First-principles data

NaBiW2O8 [P-1] / DFT-HSE06 / calculated smallest direct gap 4.61 eV / calculated band-gap energy (incl. SOC) 4.11 eV; vs experimental value: NaBiW2O8 (alloy, I41/a): band gap = 3.6 eV (10 K, optical transmission), band gap = 3.47 eV (optical absorption)
Ti8N7 [Fm-3m] / DFT-r2SCAN / cell volume per atom 10.1 A^3/atom
Mg3Sn2 [R-3c] / DFT-r2SCAN / shear modulus μ 18 GPa / Young's modulus E 48 GPa
CsTe2O6 [R-3m] / r2SCAN, of the electrons alone, at long wavelengths / refractive index anisotropy (Δn) 0.439 / optical refractive index 2.416
RuRh3Al4 [Im-3m] / DFT-r2SCAN / shear modulus μ 129 GPa / Young's modulus E 324 GPa
RhVO4 [I41md] / r2SCAN with the gap of HSE06, with independent particles / Im(ñ) of the film at 248 nm 1.69 / film refractive index at 248 nm 2.51
TiNbRu2 [Fm-3m], (211) surface / DFT-PBEsol / work function Φ 3.96 eV
Ag2Ti2VO6(PO4) [P21] / r2SCAN+rVV10 / lattice thermal conductivity along the a axis at room temperature from the Boltzmann transport equation with r2SCAN 1.67 W/m·K / lattice thermal conductivity along the b axis at room temperature (BTE, r2SCAN) 1.57 W/m·K / lattice contribution to the c-axis thermal conductivity at room temperature from Boltzmann transport theory at the r2SCAN level 1.59 W/m·K / Λ at κ_cum/κL = 0.5 (r2SCAN phonon BTE, 300 K) 2.0 nm / κL (avg., isotopically pure, 300 K, r2SCAN-BTE) 1.64 W/m·K / r2SCAN BTE 4ph share of heat-carrying phonon scattering at room temperature 16.6 %
AlBN2 [P-4m2] / DFT-HSE06 / calculated smallest direct gap 4.38 eV / density 3.42 g/cc / E_hull (compound itself excluded from the hull) 389 meV atom⁻¹
CuBi [Pmma] / r2SCAN+rVV10 / current spin polarization P (majority minus minority) 0.00 % / rms electron velocity at the Fermi level 8.41 10⁵ m/s / minimum plasma frequency over all directions 2.10 eV / bulk resistivity times mean free path, ρ0λ 19.1 10⁻¹⁶ Ω m² / resistivity–mean free path product along the most favorable axis 12.5 10⁻¹⁶ Ω m² / resistivity times electron mean free path along the axis where the product is largest 74.2 10⁻¹⁶ Ω m²
Sc2Si4O11 [C2/c] / HSEsol / calculated E_gap 6.89 eV
Mn6Fe7 [R-3m] / DFT-r2SCAN / cell volume per atom 12.8 A^3/atom